First-principles data

InAlAsSb [P3m1, #156] by DFT (PBEsol) → volume 28.7 Å³ per atom
ScAuGe [P6₃mc, #186], -4.5% (0001) biaxial strain by DFT (PBEsol) → volume 17.3 Å³ per atom [experimental value: unstrained ScAuGe (P63mc): volume 18.34 Å³/atom (diffraction)]